r2SCAN meta-GGA predicts that BaCu2GeS3Se (space group P1) has a lattice constant a of 6.173 Å, a lattice constant b of 6.264 Å, a lattice constant c of 6.291 Å, a density of 4.617 g/cm³ and a mean distance to the nearest neighbour of 2.383 Å.
r2SCAN meta-GGA predicts that Mg2HgSTe2 (space group Imm2) has a lattice constant a of 4.448 Å, a lattice constant b of 4.465 Å, a lattice constant c of 18.46 Å, a density of 4.860 g/cm³ and a mean distance to the nearest neighbour of 2.658 Å.
r2SCAN meta-GGA gives PbPt (space group P63/mmc) a lattice constant a of 4.316 Å, a lattice constant c of 5.526 Å, a density of 14.98 g/cm³, a mean distance to the nearest neighbour of 2.806 Å and a mean distance from Pb to its 6 nearest neighbours of 2.849 Å. In the lab, it shows a = 4.258, c = 5.467 Å (anti-NiAs type, 298 K).
r2SCAN meta-GGA gives YPb2 (space group P21/m) a lattice constant a of 4.501 Å, a lattice constant b of 4.491 Å, a lattice constant c of 8.769 Å, a density of 9.758 g/cm³, a mean distance to the nearest neighbour of 3.186 Å and a mean distance from Pb to its 2 nearest neighbours of 3.167 Å.
HSE06 hybrid DFT gives K2MgC2O6 (space group R-3m) a lattice constant a of 5.160 Å, a lattice constant c of 17.55 Å, a density of 2.740 g/cm³ and a mean distance to the nearest neighbour of 1.626 Å. Experimentally, it has a = 5.154, c = 17.288 Å (single crystal, synchrotron single-crystal XRD) and a density of 2.671 g/cm³ (single crystal).
r2SCAN meta-GGA predicts that CoMnSiZr (space group F-43m) has a lattice constant a of 5.923 Å, a density of 7.456 g/cm³, a mean distance to the nearest neighbour of 2.564 Å and a mean distance from Si to its 8 nearest neighbours of 2.565 Å.
r2SCAN meta-GGA predicts that Co2MnSn3 (space group Cmmm) has a lattice constant a of 5.512 Å, a lattice constant b of 8.849 Å, a lattice constant c of 4.363 Å, a density of 8.255 g/cm³ and a mean distance to the nearest neighbour of 2.622 Å.
r²SCAN+rVV10 gives O4Pb2Sn (space group P1) a lattice constant a of 5.064 Å, a lattice constant b of 5.842 Å, a lattice constant c of 8.378 Å, a density of 8.053 g/cm³, a mean distance to the nearest neighbour of 2.104 Å and a shortest distance from Pb to its first shell of neighbours of 2.156 Å.